- ordered W0.5Mo0.5S2, two-dimensional structure, biaxial strain ε∥ = +1%: PBEsol lattice constant a 3.175 Å, lattice parameter b 5.499 Å, thickness d from the bottommost to the topmost atom 3.104 Å
- Pb4SeS3, sheet: HSE06 (remark: doubtful) EA 4.55 eV
- argutite (GeO2), (100) slab, 11.2 Å thick: PBEsol+D3(BJ) ionization potential 8.28 eV
- LiCd (No. 123): MACE-MPA-0 (machine-learned potential) (remark: doubtful) volume 18.4 Å³/atom
- Y2TiNiO6 (No. 14): RPBE (remark: doubtful: it includes the strain energy of another functional's geometry) formation energy referenced to the Pnma phases of YTiO3 and YNiO3 -170.1 meV per atom
- TiMoCo6 (No. 187), neutral cobalt vacancy (VCo) (site 1 of 2), simulation box of 24 atoms: PBEsol density of states within about 0.4 eV of the Fermi energy 1.202 states/eV per atom
- NbW2CrP2 (No. 99), (110) slab, 9.0 Å thick: r2SCAN (remark: doubtful) work function φ 4.71 eV
- NaNbO3 (R3c), (11-20) surface, 8.1 Å film: PBEsol ionization potential 6.94 eV
- ZrPtSi (Pnma), neutral Pt vacancy, 24-atom cell, from the pure elements: AM05 (remark: doubtful: it includes the strain energy of another functional's geometry) E_form 3.50 eV
- ordered In0.4Ga0.6As (No. 44), (100) slab, 4.2 Å thick: PBE ionization potential 5.18 eV
- ordered Cs0.5Li0.5Br (No. 129), (100) slab, 10.5 Å thick: PBE ionization potential 6.00 eV
- Rb4MoSe2S2 (Cmm2): PET-OMat-S (machine-learned potential) enthalpy of formation -0.85 eV/atom
- PbHfO3 (No. 99): PBE volume 14.5 Å³/atom [experimental value: PbHfO3 (Pbam): volume 14.12 Å³/atom (diffraction)]
- Al8Se7S (Cm), neutral Li interstitial, 32-atom cell, from the pure elements: MACE-MPA-0+D3(BJ) (machine-learned potential) E_form -1.31 eV
- ZnSiN2 (No. 160), (11-20) slab, 4.6 Å thick: PBE computed bandgap energy 1.02 eV
- Mg3Ru2 (P4132): PBE density of states within about 0.4 eV of the Fermi energy 0.527 states/eV per atom
- wurtzite MgTe, (10-10) slab, 16.0 Å thick: PBE ionization potential 5.81 eV
- hexagonal MoTe2: rev-vdW-DF2 lattice constant a 3.549 Å, length of lattice vector c 14.10 Å, crystal density 7.580 g cm⁻³, avg. NN distance rNN 2.739 Å, mean layer spacing 7.051 Å [experimental value: a = 3.522 Å (2H (α)), density 7.7 g/cm³]
- thenardite (Na2SO4) (Fddd), (010) surface, 9.8 Å film: PBEsol surface energy σ 0.41 J m-2
- RhNiAs (No. 129), neutral arsenic vacancy (VAs), 24-atom supercell, referenced to the pure elements: r2SCAN E_form 3.77 eV
- VNiSi (F-43m): LDA largest local spin magnetic moment μ_spin 0.849 Bohr magnetons
- WS2 (No. 194): HSE06@PBE computed bandgap energy 1.35 eV [experimental value: band gap 1.49 eV (scanning tunnelling spectroscopy)]
- Fe3Co4Ni5 (No. 6), substitutional ruthenium on the cobalt site (RuCo) (next to 3 Co, 4 Fe and 5 Ni), 1-in-8 replacement: PBEsol density of states within about 0.4 eV of the Fermi energy 0.986 states/eV per atom, spin polarization P close to the Fermi level -27.82 %, net spin magnetization integrated over the cell 32.01 Bohr magnetons, largest local spin magnetic moment μ_spin 2.677 Bohr magnetons
- Au2Ag3Pd3In2 (No. 6): PBEsol crystal density 12.38 g cm⁻³, avg. NN distance rNN 2.761 Å, lattice constant a 5.013 Å, lattice parameter b 3.032 Å, length of lattice vector c 11.26 Å, interaxial angle β in the conventional cell 96.88 deg